Calculated properties

Crystal, Symmetry, Case, experiment, Theory, Volume [Å^3/atom]
Mg3Zn5Ge4, "P-43m, No. 215", -, -, WC, 18.8
AgBiO2, "C2/m, No. 12", -, -, HSE, 19.1
HfIr2In, "P4/mmm, No. 123", -, -, GGA-PBEsol, 16.7
ZrAuGa, "F-43m, No. 216", -, -, PET-OMat-S (machine-learned potential), 20.9
BeHg4Se5, I-4, -, -, GGA-PBEsol, 25.8
SrSiAs2, "I-42d, No. 122", -, -, HSE, 25.4
KAgCu2Br4, "I222, No. 23", -, -, HSEsol, 27.8
Ti3Pd2, I4/mmm, -, -, r²SCAN, 16.1
IrPO4, "I41md, No. 109", -, -, GGA-PBEsol, 9.4
Ba3CaSn2Bi2, "Fmmm, No. 69", -, -, r²SCAN, 36.0
MgZn6In, P-6m2, -, -, GGA-PBEsol, 16.3
AgGa3As2Se2, P-4m2, -1.2% biaxial strain in the (110) plane, -, CAM-B3LYP, 23.8
Ca8SnGeP2, "I4/mmm, No. 139", at 2 GPa, -, HSE, 28.6
Gd6TeO12, R-3, -, -, MACE-MPA-0 (machine-learned potential), 14.5
AuBGeO4, I-4, -, -, r²SCAN, 12.2
Ti3N2O3, "Cmcm, No. 63", -, -, GGA-PBEsol, 11.3
BeZnSe2, "Pmn21, No. 31", -, -, PET-MAD-S 1.6 (machine-learned potential), 19.8
Si4As7N, "R3, No. 146", -, -, HSE, 16.7
SiGe, "P21, No. 4", -2% uniaxial strain along [100], -, PET-MAD-S 1.6 (machine-learned potential), 19.2
MgRu2Ge2, "I4/mmm, No. 139", -, -, r²SCAN, 16.9
Zn5S4Te, I-4m2, -, -, HSE, 21.6
MgLa2GeO6, R-3, +1% uniaxial strain along [11-20], -, HSE12+SOC, 11.6
NbNi3, Fmmm, -, NbNi3 (Pmmn): volume 12.32 Å³/atom (diffraction), GGA-PBEsol, 11.9
KNaPH, P3m1, -, -, GGA-PBEsol, 22.2
ScNi2Zn, "Immm, No. 71", -, -, r²SCAN, 13.4
YSc2InN4, "P-42m, No. 111", -, -, GGA-PBEsol, 15.3
ScAl5N6, "P-4m2, No. 115", -1.6% biaxial strain in the (110) plane, -, PET-MAD-S 1.6 (machine-learned potential), 10.9
LiSr2CuBi2, "P-6m2, No. 187", -, -, r²SCAN, 28.4
GaAlBP3, "P3m1, No. 156", at 16 GPa, -, MS1, 15.4
ReB3, "R-3m, No. 166", -, -, BLYP, 9.5
CdMg2OTe2, "C222, No. 21", -, -, GGA-PBEsol, 22.4
In5AlN4As2, "P3m1, No. 156", -, -, HSE, 18.2